First-principles data

rhodium gallium arsenide Rh5Ga2As (space group #55), +0.5% isotropic strain within the (100) plane / PBEsol / computed bandgap energy 0.00 eV
Cd-Al compound Cd5Al3 (space group #38), -1.5% (001) biaxial strain, out-of-plane dimension fixed / optB86b-vdW / computed bandgap energy 0.00 eV
ilmenite-type O3SnZn, +0.5% isotropic strain within the (0001) plane / HSE06@PBE / computed bandgap energy 3.18 eV [observed: unstrained O3SnZn (R-3): band gap 3.7 eV (powder, optical absorption)]
Co (space group #225) / revPBE / computed bandgap energy 0.00 eV [observed: band gap 0 eV (A1, metallic, no gap)]
ordered MoS0.5SeTe0.5 (space group #156) / PBEsol / computed bandgap energy 0.31 eV
CGeSi2 (space group #160), +0.8% isotropic strain within the (0001) plane / GFN1-xTB (tight binding) / computed bandgap energy 0.00 eV
GeO4Zr (space group #11), pressurized to 6 GPa / HSE06@PBE / computed bandgap energy 5.54 eV
Ga3AlN4 (space group C2/m) / PBE / computed bandgap energy 0.98 eV [observed: Al0.25Ga0.75N (alloy, amorphous): optical gap 4.1 eV (film, from transmission cutoff near 300 nm, UV-visible transmission)]
SSeW (space group #187) / LDA / computed bandgap energy 0.85 eV [observed: SSeW (P3m1): optical gap 1.84 eV (film, 1 layer, photoluminescence band centre)]
Li5NCl2 (space group R-3m), +0.75% uniaxial strain along [1-100] / optB88-vdW / computed bandgap energy 2.11 eV
PdSe2, sheet / WC / computed bandgap energy 1.42 eV
hafnium tantalum carbide HfTaC2 (space group #10), uniaxially strained by +3.6% along [100], zero transverse strain / vdW-DF / computed bandgap energy 0.00 eV
gold bismuth tin oxide AuBiSn2O6 (space group #25) / HSE06@PBE / computed bandgap energy 1.25 eV
Mn3GaP (space group Pm-3m) / PBEsol (remark: not the ground state) / computed bandgap energy 0.00 eV
Rh-Co compound RhCo (space group #156), ordered P3m1 structure with 38% unlike-atom pairs / WC / computed bandgap energy 0.00 eV
AlB5N6 (space group #8), -3.6% isotropic strain within the (100) plane / PBE+D3 / computed bandgap energy 4.01 eV